Ce3Au3Sb4 (I-43d): calculated and measured properties

### Band gap
| source | value | notes |
|---|---|---|
| measured | 0.07 eV | polycrystal, optical reflectivity |
| HSE06 | 0.91 eV | calculated |
| r2SCAN+rVV10 | 0.27 eV | calculated |